Measurements on Sb2Te3 (R-3m) find a band gap of 0.28 eV. When tellurantimony (Sb$_2$Te$_3$) is calculated with HSE06 with spin-orbit coupling, the computed electronic band gap is 0.0 eV. We ran r²SCAN+rVV10 on SnGaSrH(0001) (P3m1) (remark: may be polar) and found that its E$_{surf}$ is 0.8 J m⁻². We ran r²SCANh on Ga$_{15}$Ag$_{16}$YTe$_8$S$_{24}$ (P1) and found that its heat of formation is -0.6 eV atom⁻¹. When Ni$_3$Ce$_2$Si$_5$ (Ibam) is calculated with r2SCAN, the maximum on-site magnetic moment is 0.73 μB, the μ_0M_s is 0.00 T, the magnitude of the spin polarization at the Fermi level is 0.00 % and the ferromagnetic stabilization energy relative to the lowest competing magnetic order is -11 meV per magnetic atom. We ran r²SCANh on NaCu$_{11}$P$_4$O$_{16}$ (Cm) and found that its net magnetization is 0.0 μB/atom. When Ca7CdSn16O40 (Fmm2) is calculated with HSE06, the heat of formation is -1.9 eV atom⁻¹. When BeMg$_{15}$B$_{144}$N$_{16}$ (R3m) is calculated with r2SCAN, the V/N is 8 Å³ per atom. When Ni$_4$LuB(20$\bar{2}$1) (P6/mmm) (ISPIN = 1) is calculated with r2SCAN, the E$_{surf}$ is 2.3 J m⁻². We ran PBEsol, at the ground state's structure on MgY$_2$S$_4$ (Pnma) and found that its estimated depth of the Ce³⁺ 5d level below the conduction band edge is 0.48 eV. When Ag$_8$LuLa$_7$O$_{16}$($\bar{2}$11) (P$\bar{1}$) is calculated with r2SCAN, the E$_{surf}$ is 0.6 J m⁻². When Mg$_2$TeO$_5$ (C2/c) is calculated with HSE06, the computed electronic band gap is 4.5 eV. We ran r2SCAN on AlLa$_3$ (Pm$\bar{3}$m) and found that its specific surface energy of the easiest face in its most favourable termination is 0.78 J m⁻² and its work function of the most stable termination of the lowest-energy surface is 3.05 eV. We ran HSE06 on Zn$_2$Si$_2$Sb$_3$P (C2) and found that its computed electronic band gap is 1.3 eV. When Mo$_4$Nb$_3$Ti$_2$(001) (I4/mmm) (slab: large) is calculated with r2SCAN, the O adsorption energy (r2SCAN) is -2.229 eV. In the lab, TbTaO4 (C2/c) shows a band gap of 4.0 eV (optical transmittance). We ran HSE06 on terbium tantalate (P2/c, monoclinic) (remark: 4f levels left out) and found that its computed minimum direct band gap is 6.11 eV and its computed electronic band gap E$_g$ with SOC included is 5.62 eV. When beta-Ge$_3$N$_4$ is calculated with the study of doping limits (r²SCAN, against HSE06's band edges), the n-type Fermi-level limit below E$_C$ is -0.47 eV, the E$_{pin}$(p-type) − E$_{VBM}$ is 0.34 eV and the higher of the two doping limits, each measured into the gap from its band edge is 0.34 eV. We ran r2SCAN on LaCu3Al2 (Cmmm) and found that its K$_0$ is 102 GPa. We ran HSE06 on InKBr$_3$ (P$\bar{3}$) and found that its computed minimum direct band gap is 3.38 eV and its computed electronic band gap E$_g$ with SOC included is 3.30 eV. We ran r2SCAN on Mg14CdAl (P-6m2) and found that its V/N is 22 Å³ per atom. We ran RPBE on the (010) surface of NaHf4N5 (Immm) and found that its RPBE-calculated hydrogen adsorption energy ΔE_H* is -0.24 eV, its DFT-RPBE OH adsorption energy is -1.462 eV and its RPBE-calculated ΔE$_{ads}$(H) − ΔE$_{ads}$(OH) is 1.22 eV. We ran an optimally tuned hybrid (PBE-based, with a spin-orbit correction) on ZrS$_3$ (P2$_1$/m) and found that its computed band gap indirectness (E$_{dir}$ − E$_g$) from the optimally tuned hybrid is 0.08 eV. When CdCuAgSiTe$_4$ (I$\bar{4}$) is calculated with HSE06, the computed minimum direct band gap is 1.47 eV and the computed electronic band gap E$_g$ with SOC included is 1.25 eV. When a neutral missing Hg atom in Hg$_4$MgTe$_5$ (I$\bar{4}$m2) (Hg-rich) is calculated with r²SCAN+rVV10, the E$_f$ is 1.2 eV. We ran r2SCAN on a neutral missing La atom in La$_2$Ba$_2$Se$_5$ (Pnma) (La-rich) and found that its E$_f$ is 7.5 eV.